With r2SCAN, we obtain for InSc3N4 in Pmmm an average volume per atom of 11.8 A^3/atom.
Calculations on the (001) cubic CsO4Cl surface in F-43m (t_film = 8.1 Å) with PBE0@PBE yield a calculated bandgap of 8.09 eV.
Calculations on TiSn2SiO8 in P3m1 with r2SCAN yield an electron effective mass m* of 0.77 m_0.
In the lab, SnSb2Te4 (R-3m) shows a formation enthalpy of -143.6 kJ/mol (powder, 298 K, EMF of concentration cells). With TPSS, we obtain for SnSb2Te4 in R-3m (remark: doubtful: it includes the strain energy of another functional's geometry) a heat of formation of -0.18 eV atom⁻¹.
Calculations on InScN2 in C2/m with PBEsol yield a heat of formation of -0.93 eV atom⁻¹.
With r2SCAN, we obtain for molybdenum substituting for tungsten (MoW) (site 2 of 2) in WSiC2 in P3m1 (1 out of 8) (remark: doubtful: the cells may differ in a second way, such as a distortion that only some of them made, so their differences needn't come from the stated change) an a of 3.094 Å, a lattice constant c of 11.10 Å, an average nearest-neighbor distance at the 4-coordinate dopant site of 2.035 Å and a volume change per atom of -0.111 %.
Calculations on CoMgF4 in Cmmm with PBEsol+U yield a calculated bandgap of 2.37 eV.
With r2SCAN+rVV10, we obtain for phosphorus substituting for boron (PB) in Ni2B in I4/mcm (1 out of 8) a DOS within ~0.4 eV of E_F of 0.595 states/eV per atom.
Calculations on C15 TiCo2 in Fd-3m with LDA yield a DOS within ~0.4 eV of E_F of 1.400 states/eV per atom.
Calculations on a neutral zirconium interstitial (Zr_i) in ZrHfO4 in P-4m2 ((001)-oriented, in-plane biaxial strain of -0.75%, supercell size 24 atoms) with LDA yield a max. displacement of host atoms of 0.242 Å.
With PBEsol, we obtain for the (010) CoMnP surface in Pnma (t_film = 5.1 Å) an electron work function of 4.68 eV.
With PBE, we obtain for GeSi2N4 in I-42d a calculated max. energy gap near E_F of 3.107 eV and a calculated E_LUMO − E_HOMO of 3.107 eV.